Simulation summary

[r²SCAN+rVV10] (10-14) SrZrB2O6 surface (R-3): surface energy = 1.00 J m⁻²
[r2SCAN] (110) SnGe surface (F-43m): E_vac − E_F = 4.62 eV
[r2SCAN] GaTb (Cmcm): atomic volume = 24.0 A^3/atom [experiment: volume = 24.13 Å³/atom (diffraction)]
[r²SCAN+rVV10] InSe2 (P2_1/c): rigidity modulus = 16 GPa, Young's modulus of elasticity = 41 GPa
[Boltzmann equation in r²SCAN+U] Y5Mo2O12 (C2) (remark: without scattering by spins): ratio of maximum to minimum directional lattice thermal conductivity at 300 K from the Boltzmann transport equation with r2SCAN+U = 1.29, smallest principal value of the lattice thermal conductivity tensor at 300 K from the Boltzmann transport equation with r²SCAN+U = 1.74 W/m-K, mean phonon thermal conductivity κ_ph at 300 K calculated using r2SCAN with a Hubbard U correction = 1.96 W/m-K
[r2SCAN] In2Ba (Imma): phonon contribution to the resistivity at T = 300 K along the best-conducting axis = 29.97 uOhm cm
[r2SCAN] NaSrLaF6 (P3): K_0 = 71 GPa
[PBE0] Lu2CaO4 (Cmcm): computed bandgap = 5.53 eV
[r²SCAN+U] CuCd2P2O8 (P-1): frequency of the highest optical mode at q = 0 neglecting LO–TO splitting = 1067 1/cm, strongest IR peak intensity normalized to the sum of all IR intensities = 24 %, maximum IR mode intensity = 1887 km/mol per formula unit, total integrated infrared absorption intensity per unit volume = 47.41 km/mol per Å³, wavenumber of the most intense infrared absorption band = 973 1/cm
[HSE06] ZnCa2N2 (I4/mmm): computed bandgap = 1.65 eV [experiment: band gap = 1.6 eV (crystalline ZnCa2N2, powder)]
[an optimally tuned hybrid with spin-orbit coupling] SnZrO4 (Cmmm): computed bandgap = 4.56 eV
[Slack's formula on r²SCAN+U's elastic constants] CrP2O7 (P2_1/c): lattice thermal conductivity at 300 K from the Slack model = 2.9 W/m-K
[r²SCAN+rVV10] gamma-CuI: largest longitudinal-mode acousto-optic figure of merit = 17.74 10⁻¹⁵ s³/kg, max. Brillouin FOM (n⁷p²/ρv) = 502.8 10⁻⁹ m² s/kg, orientation-averaged dn/dp = 12.27 10⁻³ per GPa, max. stress optical coefficient (SOC) = 55.7 per TPa
[r²SCAN+U] Ag2NiMnO4 (P2/m), (100) surface (remark: may be polar): surface energy = 0.96 J m⁻²
[r2SCAN] Ta3Si2 (P4/mbm): rigidity modulus = 130 GPa, Young's modulus of elasticity = 327 GPa
[r2SCAN] (310) BeZn3Se4 surface (P-43m) (remark: perhaps lowered by a distortion): surface energy = 0.64 J m⁻²